1. Rh₂Si (Pnma), (100) surface plane, outer planes as cut: Rh/Rh/Rh/Si at depths of 0.0/0.3/1.0/1.3 Å, axes: 5.5 × 3.9 × 7.4 Å: RPBE//rev-vdW-DF2 (remark: not checked against measurements) work function φ 4.13 eV
2. WSi₂ (tungsten disilicide), (3 3 2̄) free surface, C11b structure, unreconstructed, vicinal to (110), second lowest-energy edge termination in PBEsol at midway chemical potentials, whose least coordinated atom is Si with 5 neighbours, stoichiometric: RPBE on rescaled PBEsol geometries (remark: not checked against measurements) work function φ 4.34 eV
3. TiSi (titanium monosilicide) (Pnma), (201) surface plane, outer planes as cut: Si/Si/TiSi/Ti at depths of 0.0/0.3/0.9/1.5 Å, axes: 6.5 × 3.6 × 5.0 Å: r2SCAN+rVV10//rev-vdW-DF2 (remark: not checked against measurements) work function φ 4.66 eV
4. Al (aluminum) (Fm3̄m), (243) surface plane, unreconstructed, vicinal to (111): LDA on rescaled PBEsol geometries (remark: not checked against measurements) work function φ 4.29 eV; vs measured: Al (Fm-3m): work function 4.28 eV (clean metal electrode)
5. ZrAl₃ (zirconium trialuminide) (I4/mmm), (103) surface plane, outer planes as cut: Al/Zr/Al/Al at depths of 0.0/0.5/0.8/1.2 Å, axes: 4.0 × 4.0 × 17.3 Å: rev-vdW-DF2 (remark: not checked against measurements) work function φ 4.36 eV; vs measured: ZrAl3 (phase not stated): work function 3.31 eV (1400 K, approximate)
6. two-monolayer pseudomorphic Ag film on Mo(110): r2SCAN+rVV10 (remark: the added element's arrangement is assumed) work function φ 4.47 eV
7. ZrSi2 (Cmcm), (111) surface, outer planes as cut: Si2/Si/Zr/Zr at depths of 0.0/0.8/0.9/1.7 Å, axes: 3.7 × 14.8 × 3.7 Å: optB88-vdW//rev-vdW-DF2 (remark: not checked against measurements) work function φ 4.65 eV; vs measured: ZrSi2 (Cmcm): work function 3.9 eV
8. Ni₂Si (dinickel silicide) (Pnma), (011) surface plane, outer planes as cut: Ni2/Ni2/Ni2/Ni2 at depths of 0.0/0.9/1.2/2.0 Å, axes: 5.0 × 3.7 × 7.0 Å: rev-vdW-DF2 (remark: not checked against measurements) work function φ 4.59 eV; vs measured: Ni2Si (Pnma): work function 4.9 eV
9. PtAl₂ (platinum dialuminide) (Fm3̄m), (100) surface plane, fluorite-type structure, 17.7 Å slab, with a stepped cut in a cell of 4.17 × 8.34 Å: r2SCAN meta-GGA work function φ (the lower of its 2 distinct values) 4.11 eV, work function φ (the higher of its 2 distinct values) 4.53 eV
10. Ru (ruthenium) (P6₃/mmc), (101̄2) surface plane, unreconstructed, terrace ending in a close pair of planes, vicinal to (10-11), lowest-energy edge termination in PBEsol, whose least coordinated atom is Ru with 7 neighbours: LDA on rescaled PBEsol geometries (remark: not checked against measurements) work function φ 4.94 eV; vs measured: Ru (hexagonal close packed, P63/mmc): work function 4.71 eV
11. RhSi (rhodium silicide) (Pnma), (111) surface plane, outer planes as cut: Rh/Si/Rh/Si at depths of 0.0/0.8/1.0/1.1 Å, axes: 5.6 × 3.1 × 6.4 Å: optB88-vdW//rev-vdW-DF2 (remark: not checked against measurements) work function φ 4.79 eV
12. AlMo₃ (Pm3̄n), (210) surface plane, outer planes as cut: AlMo4/Mo/Al/Mo at depths of 0.0/0.6/1.1/1.7 Å: RPBE//rev-vdW-DF2 (remark: not checked against measurements) work function φ 4.32 eV
13. HfSi (hafnium monosilicide) (Pnma), (001) surface plane, outer planes as cut: Hf/Si/Si/Hf at depths of 0.0/0.1/1.2/1.3 Å, axes: 6.9 × 3.8 × 5.2 Å: r2SCAN+rVV10//rev-vdW-DF2 (remark: not checked against measurements) work function φ 3.89 eV
14. Co (P63/mmc), cleavage through a sheet of Be on Co sites in the (0001) plane, 4.78 Be per nm² or 1 per 4 primitive cells of the plane, neutral cell, cut between atomic planes 1.98 Å apart, with Be on the relaxed surface after cleaving: DFT (PBEsol) work function φ (of the face with Be) 4.96 eV
15. MoSi₂ (molybdenum disilicide) (I4/mmm), (213) surface plane, axes: 3.2 × 3.2 × 7.9 Å: rev-vdW-DF2 (remark: not checked against measurements) work function φ 4.42 eV; vs measured: MoSi2 (I4/mmm): work function 4.73 eV
16. adsorbate-free Ir(111): RPBE on r2SCAN+rVV10 geometries work function φ 5.35 eV
17. Cu (copper) (Fm3̄m), (557) surface plane, unreconstructed, vicinal to (111): RPBE on rescaled PBEsol geometries (remark: not checked against measurements) work function φ 4.43 eV; vs measured: Cu (Fm-3m): work function 4.65 eV (clean metal electrode)
18. NiAl (nickel monoaluminide) (Pm3̄m), (3 1̄ 1) free surface, unreconstructed, vicinal to Al-ended (100), third lowest-energy edge termination in PBEsol at midway chemical potentials, whose least coordinated atom is Al with 4 neighbours, with 1 more Al atom per period than the crystal and its terraces would have: DFT (PBEsol) (remark: not checked against measurements) work function φ 4.41 eV
19. NbSi2 (P6422), (10-10) surface, outer planes as cut: Nb2/Si/Si2/Nb at depths of 0.0/0.8/1.4/2.1 Å: RPBE//rev-vdW-DF2 (remark: not checked against measurements) work function φ 3.43 eV; vs measured: NbSi2 (P6222): work function 4.18 eV (298 K)
20. single pseudomorphic atomic layer of Ag on Pt(111): DFT (PBEsol) (remark: the added element's arrangement is assumed) work function φ 4.84 eV
21. Rh (rhodium metal) (Fm3̄m), (553) surface plane, unreconstructed, vicinal to (111): LDA on rescaled PBEsol geometries (remark: not checked against measurements) work function φ 5.27 eV; vs measured: Rh (Fm-3m): work function 4.6 eV (photoelectric)
22. NbAl₃ (niobium trialuminide) (I4/mmm), (211) surface plane, outer planes as cut: Al/Al/Nb/Al at depths of 0.0/0.4/0.8/1.3 Å, axes: 3.8 × 3.8 × 8.6 Å: rev-vdW-DF2 (remark: not checked against measurements) work function φ 4.60 eV
23. IrSi (iridium monosilicide) (Pnma), (011) surface plane, outer planes as cut: Ir2/Si2/Si2/Ir2 at depths of 0.0/0.8/1.9/2.7 Å, axes: 5.6 × 3.3 × 6.3 Å: r2SCAN+rVV10//rev-vdW-DF2 (remark: not checked against measurements) work function φ 4.76 eV; vs measured: IrSi (Pnma): work function 5.08 eV (photoemission in UHV)
24. NiSi (nickel monosilicide) (Pnma), (101) surface plane, outer planes as cut: Si/Ni/Ni/Ni2 at depths of 0.0/0.1/0.2/1.6 Å, axes: 5.2 × 3.4 × 5.6 Å: rev-vdW-DF2 (remark: not checked against measurements) work function φ 4.77 eV; vs measured: NiSi (Pnma): work function 4.84 eV (approximate value)
25. VSi2 (P6222), (10-10) surface, outer planes as cut: Si2/Si/V2/Si at depths of 0.0/0.6/1.3/2.0 Å: rev-vdW-DF2 (remark: not checked against measurements) work function φ 4.56 eV; vs measured: VSi2 (P6222): work function 3.2 eV (298 K)
26. MoP (molybdenum phosphide) (P6̄m2), (0001) surface plane, WC-type structure, 15.9 Å slab, relaxed in the 1×1 cell, cut between atomic planes 1.59 Å apart, with P outermost on one side and Mo on the other: r2SCAN meta-GGA work function φ (on the side cut with P outermost) 5.65 eV, work function φ (on the side cut with Mo outermost) 4.12 eV
27. Pt₂Si (diplatinum silicide) (I4/mmm), (112) surface plane, axes: 4.0 × 4.0 × 6.0 Å: RPBE//rev-vdW-DF2 (remark: not checked against measurements) work function φ 5.09 eV; vs measured: Pt2Si (I4/mmm): work function 5.17 eV (photoemission in ultrahigh vacuum)
28. PtSi (platinum silicide) (Pnma), (101) surface plane, outer planes as cut: Si/Pt2/Pt/Pt at depths of 0.0/0.2/1.7/1.8 Å, axes: 5.7 × 3.6 × 6.0 Å: rev-vdW-DF2 (remark: not checked against measurements) work function φ 4.98 eV; vs measured: PtSi (Pnma): work function 5.4 eV (approximate mid-value of reported values)
29. W(110) with a top layer of composition W0.75Pd0.25: r2SCAN+rVV10 (remark: the added element's arrangement is assumed) work function φ 4.87 eV
30. bare Ni(100): r2SCAN on r2SCAN+rVV10 geometries work function φ 4.95 eV
31. Al₃Ta (tantalum trialuminide) (I4/mmm), (213) surface plane, outer planes as cut: Ta/Al/Al/Al at depths of 0.0/0.4/0.7/1.1 Å, axes: 3.8 × 3.8 × 8.6 Å: optB88-vdW//rev-vdW-DF2 (remark: not checked against measurements) work function φ 4.12 eV; vs measured: Al3Ta (phase not stated): work function 3 eV (1500 K, approximate)
32. bare TiN(100): r2SCAN+rVV10 work function φ 2.79 eV